PBE+U gives Ba$_{3}$Ti$_{4}$Cr$_{2}$O$_{15}$ (C2) a net moment of 0.17 μB per atom.

LDA gives Co$_{3}$Pt$_{2}$Cu$_{3}$ (P4mm) a net moment of 0.68 μB per atom.

Measurements on unstrained LaCrGe3 (hexagonal, P63/mmc) find a saturation moment per atom of 0.24 μB (magnetization). PBEsol gives LaCrGe$_{3}$ (P6$_{3}$/mmc) (-2% (0001) biaxial strain) a net moment of 0.24 μB per atom.

PBE+U gives LCO (LiCoO₂) (P4/mmm, no. 123) a net moment of 0.92 μB per atom.

r2SCAN predicts that LaLuCr2O6 (Pmc21) has a net moment of 0.00 μB per atom.

RPBE predicts that MgMn2Te3 (P-3m1) (on the lattice of CdMn2Te3) has a net moment of 0.00 μB per atom.

WC predicts that HfVCSi (R3m) (remark: doubtful: the smearing may have much effect on the result) has a net moment of 0.00 μB per atom.

PBE gives Sr$_{2}$NiWO$_{6}$ (I4/m) a net moment of 0.20 μB per atom.